Compound	Symmetry	Method	Remark	E_form [eV/atom]	observed
Rb2Li2Cd2Se3S	C2	r2SCAN+D3(BJ)	-	-1.25	-
TiMo2TaSi4	Pmm2	MS1	-	-0.21	-
Zn5S2Se2Te	R3m	PBEsol	-	-0.64	-
RbLiHgTe2	I-4m2	PET-OMAD-S (machine-learned potential)	-	-0.75	-
ZnIn2SnP4	I-42m	PBEsol	-	-0.19	-
LaCu2B2C	I4/mmm	vdW-DF-cx	doubtful: it includes the strain energy of another functional's geometry	-0.23	-
Pd3AgCu2	P-3m1	WC	-	-0.07	-
PtBr2	P21/c	WC	doubtful: it includes the strain energy of another functional's geometry	-0.32	PtBr2 (phase not stated): formation enthalpy = -82 kJ/mol (298 K)
TiCu4	I4/m	PBEsol	-	-0.10	TiCu4 (Pnma): formation enthalpy = -27.65 kJ/mol (calorimetry)
SnBiSe3	R-3	BEEF-vdW	-	-0.33	-
Y3Ag2AuCu3In3	Imm2	LDA	doubtful: it includes the strain energy of another functional's geometry	-0.42	-
Ta2W2Nb	I4mm	LDA	-	-0.09	-
Sn3Si4Ge7	R3m	r2SCAN	-	0.08	-
Sr2NF	Fd-3m	LDA	-	-2.39	-
RbNaAg2Se2Te4	C2	PET-OMat-S (machine-learned potential)	-	-0.33	-
CuSbS	Pmn21	HSE06	doubtful: it includes the strain energy of another functional's geometry	-0.10	-